DFT results

ZnS (P63mc), +2% biaxial strain in the (0001) plane | DFT (PBEsol) | average volume per atom: 19.7 Å3/atom [experiment: unstrained ZnS (10-layer polytype, P63mc): volume = 19.76 Å³/atom (diffraction)]
V4W (I4/m) | r2SCAN meta-GGA | average volume per atom: 13.8 Å3/atom
InGa4N2As3 (R3m), uniaxial strain ε = +1.2% along [11-20] | PET-MAD-S 1.6 (machine-learned potential) | average volume per atom: 19.0 Å3/atom
CoFe2Si (Fm-3m) | DFT (PBEsol) | average volume per atom: 10.5 Å3/atom
Mn3Co4Ge (P4/mmm) | DFT (PBEsol) | average volume per atom: 11.2 Å3/atom
ZrAu4 (I4/m) | r2SCAN+SOC | average volume per atom: 17.9 Å3/atom
C2H7N3O2 (P-1), +2.4% (010) biaxial strain | MACE-MPA-0+D3(BJ) (machine-learned potential) | average volume per atom: 8.9 Å3/atom [experiment: unstrained C2H7N3O2 (P-1): volume = 7.98 Å³/atom (293 K, diffraction)]
orthorhombic MnCoSi (Pnma) | r2SCAN meta-GGA | average volume per atom: 12.0 Å3/atom [experiment: volume = 12.27 Å³/atom (diffraction)]
Ca6HfS8 (Fm-3m), -1.5% uniaxial strain along [111] | HSE06 hybrid DFT | average volume per atom: 23.9 Å3/atom
NiCdF6 (R-3), uniaxial strain ε = +2% along [0001] | PET-OMat-S (machine-learned potential) | average volume per atom: 13.2 Å3/atom
PtPdSi (F-43m) | r2SCAN meta-GGA | average volume per atom: 15.4 Å3/atom
La2NiGaO6 (C2/m), spins alternating (110) planes | DFT (PBEsol) | average volume per atom: 11.5 Å3/atom